Crystal	Space group	System	Theory	Remark	Calculated band gap [eV]	measured
InGaTeS5	P1	-	HSE06	-	2.64	-
FeAu2In	Pmmm	-1.5% uniaxial deformation along [100]	HSE03	doubtful	0.00	-
Al3B3Sb4As2	P3m1	(0001) in-plane biaxial strain of -2.4%, no out-of-plane cell relaxation	LDA	-	0.00	-
Be2Zn3S5	R3m	-	HSE06	-	3.88	-
C15 ScAl2	Fd-3m	-	HSE06	-	0.00	band gap 0 eV (C15 (Cu2Mg type), a metal, no gap)
Al3AuO6	P-1	-	SCAN0	doubtful: the step to a band edge, which was taken from another method's bands, may not hold here	4.61	-
TiFe2Al	P4/mmm	-	BEEF-vdW	-	0.00	-
2H-MoTe2	-	[11-20]–[0001] shear strain: +1.5%	HSE06	-	1.17	unstrained MoTe2 (2H, P63/mmc): band gap 1.0 eV
HfCoNiSi3	R3m	biaxial ε_∥ = +1%, (0001) plane	r2SCAN-L	-	0.00	-
CsYHgSe3	Cmcm	+1.5% uniaxial strain along [010], other dimensions held	M08-HX	-	4.54	unstrained CsYHgSe3 (Cmcm): band gap 2.54 eV (single crystal, (001) face, single-crystal optical absorption)
CuAuLi8	I41/a	biaxial ε_∥ = -0.5%, (001) plane	HSE06	-	0.00	-
Ta3Co5	Cmmm	-	v2-sregTM	-	0.00	-
Be3Cd3SeTe5	P3m1	-	HSEsol	-	1.48	-
Sc3IrZn2	I4/mmm	(001) in-plane biaxial strain of +2%, no out-of-plane cell relaxation	r2SCAN	-	0.00	-
BaGd2S3	C2/m	-	HSE06	-	0.00	-
Mg2HgZn2S5	I-4m2	-	r2SCAN-L	-	1.75	-